Computed values

Q: What does LDA give for delafossite CuAlO2 [R-3m] (+1% uniaxial strain along [0001]) (remark: doubtful)?
A: The reciprocal of the direction-averaged inverse hole effective mass is 1.985 m_0.
In experiments on unstrained CuAlO2 (delafossite 3R, R-3m), the hole mass is 0.6 m_e (single crystal, in the basal plane, 300 K, ARPES).

Q: What does HLE17 give for fergusonite lutetium orthoniobate [C2/c, No. 15]?
A: The reciprocal of the direction-averaged inverse hole effective mass is 2.168 m_0.

Task: estimate the MS-PBEl result for Br7CuRb2 [I4/mmm, No. 139] (remark: doubtful).
Answer: reciprocal of the direction-averaged inverse hole effective mass 6.239 m_0

Task: estimate the MGGAC result for carbon dioxide (CO2) [P4_2/mnm, No. 136] (at 1.5 GPa) (remark: doubtful).
Answer: reciprocal of the direction-averaged inverse hole effective mass 2.742 m_0